Compound; Space group; System; Method; Remark; Result; experiment
Ca2Al2O5; Ima2; -; MS1; -; ΔEf -3.17 eV/atom; Ca2Al2O5 (phase not stated): formation enthalpy = -704 kcal/mol (298 K)
orthorhombic Mg2 S3 Te1 Zn2; Amm2, orthorhombic; uniaxial strain ∥ [010]: -2.4%; r2SCAN; -; "E_strain 3.019 meV atom⁻¹; applied uniaxial stress (σ > 0 for tension) -1.742 GPa"; -
cubic Co4 Hf1 Sc1; F-43m, cubic; -; r2SCAN+rVV10; -; V/N 12.9 Å³ per atom; -
hexagonal Mo1 N4 W3; P-6m2, hexagonal; -; r2SCAN; -; ΔEf -0.23 eV/atom; -
monoclinic Cu2 In2 S1 Se2 Te1; C2, monoclinic; -; HSE06; -; theoretical VBM–CBM gap 0.88 eV; -
GaAl2N3; I4/mmm; +1.6% biaxial strain in the (001) plane, other dimensions held; LDA; -; theoretical VBM–CBM gap 2.30 eV; GaAl2N3 (alloy, P63mc): band gap = 4.87 eV (film, optical transmittance and reflectance)
orthorhombic Au1 K2 Sb1; Cmcm, orthorhombic; -; PBEsol; -; V/N 32.8 Å³ per atom; -
monoclinic Al2 Ga1 Te3; C2/m, monoclinic; -; rVV10; -; ΔEf -0.37 eV/atom; -
rhombohedral Cd1 O4 Zn3; R3m, rhombohedral; biaxial ε∥ = -2.4%, (11-20) plane; r2SCAN; -; V/N 12.5 Å³ per atom; -
orthorhombic Mo1 N2 Zr1; Pmmn, orthorhombic; using the ZrTiN2 cell parameters; optB88-vdW; -; DOS near EF (about ±0.2 eV) 0.583 states/eV per atom; -
rhombohedral In2 S1 Sn1; R-3m, rhombohedral; -; LDA; without LO-TO splitting; maximum zone-center phonon frequency (no LO-TO splitting) 145 cm^-1; -
trigonal Al3 As1 In3 Sb5; P3m1, trigonal; -; BEEF-vdW; doubtful: it includes the strain energy of another functional's geometry; ΔEf -0.12 eV/atom; -
Ti3In; Pm-3n; -; PBEsol; -; ΔEf -0.17 eV/atom; -
Nb6VZn; I4/mmm; -; HSE06; -; lowest optical phonon frequency at Γ (imaginary shown as negative) 82.82 cm^-1; -
rhombohedral Bi3 O12 Sb3 W1; R3, rhombohedral; -; PBEsol; -; V/N 15.1 Å³ per atom; -
orthorhombic At4 Cd1 Zn1; P222_1, orthorhombic; -; PET-MAD-S 1.6 (machine-learned potential); -; ΔEf -0.71 eV/atom; -
tetragonal Ag4 Br5 Na1; I4/mmm, tetragonal; biaxial ε∥ = -1.6%, (001) plane; HSE06; -; theoretical VBM–CBM gap 2.12 eV; -
rhombohedral Bi1 Br6 Fr1; R-3, rhombohedral; biaxial ε∥ = +0.75%, (11-20) plane; r2SCAN+rVV10; -; V/N 35.4 Å³ per atom; -
orthorhombic C1 Nb1 Si1 W1; Pmm2, orthorhombic; -; r2SCAN; -; "DOS near EF (about ±0.2 eV) 0.446 states/eV per atom; mean Fermi speed 3.969 10⁵ m/s; free-carrier plasma energy averaged over all directions 4.386 eV; product of resistivity and electron mean free path, averaged over directions 14.09 10⁻¹⁶ Ω m²"; -
tetragonal Au1 In1 Pd2; P4/mmm, tetragonal; -; PBEsol; doubtful; mean Fermi speed 8.239 10⁵ m/s; -
orthorhombic lanthanum tantalate; -; -; HSE06; -; theoretical lowest direct band-gap energy E_dir 5.028 eV; -
rhombohedral Ca1 Se1 Te3 Zn3; R3m, rhombohedral; -; PBEsol; without LO-TO splitting; maximum zone-center phonon frequency (no LO-TO splitting) 231 cm^-1; -
tetragonal Ag2 Au1; I4/mmm, tetragonal; using the Pd2Au cell parameters; EAM (force field); -; lowest optical phonon frequency at Γ (imaginary shown as negative) 106.3 cm^-1; -
hexagonal Ag1 Cs3 Te1; P6_3/m, hexagonal; -; SevenNet-0 (machine-learned potential); -; lowest optical phonon frequency at Γ (imaginary shown as negative) 21.71 cm^-1; -